Simulation summary

## layered alpha-LiAlO2
evGW0 from r²SCAN results
Eg^dir (evGW₀): 10.57 eV

## Hf1 O6 Sr4 in R-3c
evGW0 from r²SCAN results
Eg^dir (evGW₀): 6.25 eV

## Al1 In1 P2 in P-4m2
evGW0 from r²SCAN results
Eg^dir (evGW₀): 2.70 eV
lab value: Al0.5In0.5P (alloy, F-43m): smallest direct gap = 2.69 eV (film, 5 K)

## Cs2SiS3 in C2/m
evGW0 from r²SCAN results
Eg^dir (evGW₀): 5.54 eV

## K2MgCl4 in I4/mmm
evGW0 from r²SCAN results
Eg^dir (evGW₀): 8.94 eV

## Ag1 B1 O4 Zn2 in P2_1/c
evGW0 from r²SCAN results
Eg^dir (evGW₀): 3.85 eV

## La4 O4 Se3 in Amm2
evGW0 from r²SCAN results
Eg^dir (evGW₀): 2.92 eV
lab value: band gap = 1.89 eV (diffuse reflectance)

## Al3 N4 Sc1 in Cm
evGW0 from r²SCAN results
Eg^dir (evGW₀): 5.76 eV

## Ca1 In2 Se4 in R-3m
evGW0 from r²SCAN results
Eg^dir (evGW₀): 1.47 eV

## alpha-SrCN2 in Pnma
evGW0 from r²SCAN results
Eg^dir (evGW₀): 6.84 eV

## half-Heusler LiMgP in F-43m
evGW0 from r²SCAN results
Eg^dir (evGW₀): 3.96 eV

## Zn4Se3S in P-43m
evGW0 from r²SCAN results
Eg^dir (evGW₀): 3.05 eV